Cd₂AsI [I4̄2d, tetragonal], at 3 GPa / HSE06 / mean atomic volume: 31.7 Å^3/atom
ordered LiIn₀.₅Ga₀.₅O₂ [I4̄, tetragonal], at 3 GPa / r2SCAN / mean atomic volume: 11.4 Å^3/atom
ordered In₂Si₀.₅Ge₀.₅STe₂ [Amm2, orthorhombic] / PBEsol / mean atomic volume: 25.6 Å^3/atom
In₂NAs [P3m1, trigonal], (101̄0) plane strained biaxially by +1.5% / PET-MAD-S 1.6 (machine-learned potential) / mean atomic volume: 21.8 Å^3/atom
rh-indium(III) oxide, (112̄0) plane strained biaxially by +1.5% / r2SCAN / mean atomic volume: 13.0 Å^3/atom; vs lab value: unstrained In2O3 (R-3c): volume = 12.61 Å³/atom (diffraction)
SrPbAlTaO₆ [F4̄3m, cubic] / HSE06 / mean atomic volume: 11.9 Å^3/atom
MgTiAg₄ [Cmmm, orthorhombic] / HSE06 / mean atomic volume: 17.3 Å^3/atom
CaF2-type iron disilicide / HSE06 / mean atomic volume: 12.5 Å^3/atom; vs lab value: FeSi2 (P4/mmm): volume = 12.47 Å³/atom (diffraction)
MgZnPbSnS₄ [P2/m, monoclinic] / r2SCAN / mean atomic volume: 21.2 Å^3/atom
cesium niobate (CsNbO₃) [R3m, rhombohedral] / HSE06 / mean atomic volume: 15.4 Å^3/atom; vs lab value: CsNbO3 (P21/c): volume = 18.67 Å³/atom (diffraction)
ordered ScZn₀.₇₅Cd₀.₂₅Sn [Imm2, orthorhombic] / r2SCAN / mean atomic volume: 20.5 Å^3/atom
GaAlNP [R3m], -1% biaxial strain in the (0001) plane / PBEsol / mean atomic volume: 15.2 Å^3/atom